When Ag8EuP4 [I4/m, #87] is calculated with PBE+U, the highest spin moment of any atom is 6.730 μ_B. We ran PBE+U on AgCaF6Fe [P-31c, #163] and found that its highest spin moment of any atom is 4.430 μ_B. We ran HSE06 on Al2BiO6Ti [R32, #155] and found that its highest spin moment of any atom is 0.766 μ_B. When Cl6Cs2PbV [Fm-3m, #225] is calculated with HSE06, the highest spin moment of any atom is 2.642 μ_B. When FeP2S6V [C2, #5] (+2% (001) biaxial strain, out-of-plane dimension fixed) is calculated with LDA, the highest spin moment of any atom is 3.017 μ_B. When Bi2FeO6Sc [R3, #146] (strained +2.25% in shear between [11-20] and [0001]) is calculated with PBEsol (remark: not the ground state), the highest spin moment of any atom is 3.679 μ_B, the ΔE vs. the undeformed cell is 0.806 meV/atom and the τ_shear is 0.895 GPa. We ran PBE0@PBE on IrNa4O6Ru [C2, #5] and found that its highest spin moment of any atom is 1.514 μ_B. When CoIn3Mn2O9 [Cmc21, #36] is calculated with r2SCAN, the highest spin moment of any atom is 3.650 μ_B. We ran r2SCAN on F11MnNaSn2 [C2/m, #12] and found that its highest spin moment of any atom is 4.630 μ_B. We ran LDA on K2Mn2O3 [P21/c, #14] (ε_biax = -2.25% in the (100) plane) and found that its highest spin moment of any atom is 4.698 μ_B. When EuH2 [Pnma] (-1.5% biaxial strain in the (001) plane) is calculated with PBEsol, the highest spin moment of any atom is 6.578 μ_B, the ΔE vs. the undeformed cell is 2.027 meV/atom and the mean in-plane stress (negative in compression) is -1.533 GPa. We ran PBE+U on BaCrO7Si2 [Cmcm, #63] and found that its highest spin moment of any atom is 2.140 μ_B. We ran r2SCAN on Ca3CoIrO6 [C2/c, #15] and found that its highest spin moment of any atom is 2.710 μ_B. Experimentally, BaFeF4 (Cmc21) has an ordered moment of 4.2 μB (for Fe). When BaFeF4 [Cmc21] (spins ferromagnetic) is calculated with PBE, the highest spin moment of any atom is 3.548 μ_B. In the lab, MnO4W (wolframite, monoclinic P2/c) shows an ordered moment of 4.5 μB (for Mn, 9 K, neutron diffraction). We ran PBE on MnO4W [P2/c, #13] (ferromagnetic configuration) and found that its highest spin moment of any atom is 4.230 μ_B. We ran HSE06 on a sheet of CrSBr and found that its highest spin moment of any atom is 3.054 μ_B. When Ni9O17Sr4 [C2, #5] is calculated with r2SCAN, the highest spin moment of any atom is 1.860 μ_B. We ran r2SCAN on Rb5Fe2CrO6 [I-42d] and found that its highest spin moment of any atom is 3.470 μ_B. When CeCo2Ge2 [I4/mmm, #139] is calculated with LDA (VWN), the highest spin moment of any atom is 0.000 μ_B. We ran optB88-vdW on Cs2FeMnS4 [Imm2, #44] (ε_biax = -3% in the (001) plane) (remark: not the ground state) and found that its highest spin moment of any atom is 2.206 μ_B. In experiments on BaMoP2O8 (C2/m), the ordered moment is 1.42 μB (for Mo, with a calculated covalent form factor, at 1.5 K, by neutron diffraction, on a powder). When BaMoP2O8 [C2/m] is calculated with HSEsol, the highest spin moment of any atom is 1.696 μ_B. In the lab, unstrained MnO2 (rutile, P42/mnm) shows an ordered moment of 2.34 μB (for Mn, neutron scattering). We ran PBE on MnO2 [P42nm, #102] (uniaxial strain ∥ [110]: +1%, transverse dimensions constant) and found that its highest spin moment of any atom is 2.222 μ_B, its ΔE vs. the undeformed cell is 1.314 meV/atom and its uniaxial normal stress (compression negative) is 4.396 GPa. When MgMnSSe [R3m, #160] is calculated with PBE (remark: not the ground state), the highest spin moment of any atom is 4.292 μ_B. As measured, unstrained Bi2MnTe4 (R-3m) has an ordered moment of 4.04 μB (for Mn, 10 K, neutron powder diffraction). We ran rev-vdW-DF2 on Bi2MnTe4 [R-3m, #166] (ε_biax = -3% in the (0001) plane) and found that its highest spin moment of any atom is 4.118 μ_B, its ΔE vs. the undeformed cell is 12.44 meV/atom and its mean in-plane stress (negative in compression) is -2.147 GPa. We ran PBE on Mn2SeTe [P-6m2, #187] (+2.4% (0001) biaxial strain, out-of-plane dimension fixed) and found that its highest spin moment of any atom is 3.963 μ_B, its ΔE vs. the undeformed cell is 7.145 meV/atom and its mean in-plane stress (negative in compression) is 2.635 GPa. When C2EuIr2 [Fddd, #70] is calculated with PBE+U, the highest spin moment of any atom is 6.710 μ_B. In the lab, BiNiO3 (P-1) shows an ordered moment of 1.76 μB (for Ni, 5 K, neutron powder diffraction). When BiNiO3 [R3c, #161] (ferromagnetic configuration) is calculated with r2SCAN (remark: doubtful), the highest spin moment of any atom is 1.045 μ_B. We ran SCAN on AlBi2O6Ru [C2/m, #12] (remark: doubtful) and found that its highest spin moment of any atom is 0.000 μ_B. We ran LAK on AlO6Pr2Ti [R-3, #148] and found that its highest spin moment of any atom is 2.150 μ_B. We ran PBE+U on LiCrW2O8 [C2/c] and found that its highest spin moment of any atom is 2.910 μ_B. When Bi2EuPt2 [P4/nmm, #129] is calculated with PBE+U, the highest spin moment of any atom is 6.750 μ_B. We ran PBE+U on LiMnO4Rb3 [C2/c, #15] and found that its highest spin moment of any atom is 3.770 μ_B.